crystal	symmetry	functional	mean atomic volume [Å3/atom]	observed
Sb	I4₁/amd	PBEsol	28.2	Sb (R-3m): volume = 30.21 Å³/atom (299 K, diffraction)
CdAg₂AuSc₄	R-3m	r2SCAN+D3(BJ)	19.8	-
Nb₂Hf	Cmcm	PET-OMat-S (machine-learned potential)	19.6	-
Nb₃Sb	Pm-3n	SevenNet-0 (machine-learned potential)	18.7	volume = 18.19 Å³/atom (diffraction)